PBEsol gives BiZnBaNa [F-43m] a lowest ω_opt(Γ) (< 0 if imaginary) of 59.63 cm⁻¹.

HSE06 gives rhombohedral perovskite NbKO3 (-3% biaxial strain parallel to (11-20)) an average volume per atom of 12.5 Å³ per atom. Experimentally, unstrained NbKO3 (P4mm) has a volume of 12.98 Å³/atom (diffraction).

PBEsol gives CsICl6 [R-3] (-1.5% biaxial strain parallel to (0001)) an effective mass of electrons of 1.16 m0.

PBEsol+DMFT gives GaCoW4S8 [F-43m] (same cell size and shape as Cr4CoGaS8) a largest long-lived d-shell local moment in the paramagnetic state of 0.484 μB, a maximum equal-time d-shell moment of 1.352 μB and a quasi-particle mass in units of the bare band mass of 1.222.

MACE-MPA-0 (machine-learned potential) predicts that PdRuCr6 [Pm-3] (remark: without LO-TO splitting) has a highest-frequency Γ mode without LO–TO splitting of 200 cm⁻¹.

PBEsol predicts that Cu6Pt3NiSc6 [P-6] has an average volume per atom of 16.4 Å³ per atom.

r2SCAN predicts that BiAg6Au2 [Immm] has an average volume per atom of 18.8 Å³ per atom.

SevenNet-l3i5 (machine-learned potential) predicts that Cd2ZnFe3 [P4/mmm] has a lowest ω_opt(Γ) (< 0 if imaginary) of 64.63 cm⁻¹.

r2SCAN+SOC gives SnAlIrCa [Cmc2_1] (under 2 GPa pressure) an electronic density of states near the Fermi level (within about 0.2 eV) of 0.419 states/eV per atom.

MS2 predicts that GaPtCr [P3m1] has a calculated bandgap of 0.00 eV.

HSE06+D3 predicts that C7H5NO5 [P-1] (-0.8% biaxial strain parallel to (100)) has a calculated minimum direct energy gap of 3.642 eV, a strain energy of 0.176 meV/atom and a mean in-plane stress (negative in compression) of -0.176 GPa.

HSE06 gives Cs4Ta3NbO12 [Im-3m] a calculated bandgap of 2.89 eV.